compound	space group	case	measured	method	result
Co4PdNi	P-6m2	-	-	r²SCAN	lattice constant a 2.551 Å; lattice constant c 12.26 Å; density 9.628 g/cm³; mean distance to the nearest neighbour 2.451 Å
C₈H₆F₃NO	P1̄, No. 2	4.5 GPa	C8H6F3NO (P-1) at ambient pressure: volume = 10.30 Å³/atom (150 K, diffraction)	r2SCAN+D3(BJ)	volume 8.0 Å³/atom
SbSeI	Pnma, No. 62	ε_biax = +1.5% in the (001) plane	-	rev-vdW-DF2	theoretical smallest direct gap 1.308 eV
In2Ti2O7	C2/m	-	-	PBEsol+DMFT	theoretical band gap 4.72 eV
TiFe₆Ge₄Si₂	P6/mmm, No. 191	[11̄00] axis strained uniaxially by +3%	-	HSEsol	magnetic moment 0.01 μB/atom
ZnAlSbS	R3m, No. 160	using the CdAlSbS cell parameters	-	HSE	theoretical smallest direct gap 0.572 eV
CaTi2In4	I4/mmm	-	-	rev-vdW-DF2	density of states within about 0.2 eV of the Fermi level 0.919 states/eV per atom
Ba₄SnBr₁₀	I4/m, No. 87	-	-	HSE	theoretical smallest direct gap 4.511 eV; hole mass (harmonic mean over directions) 1.776 m_e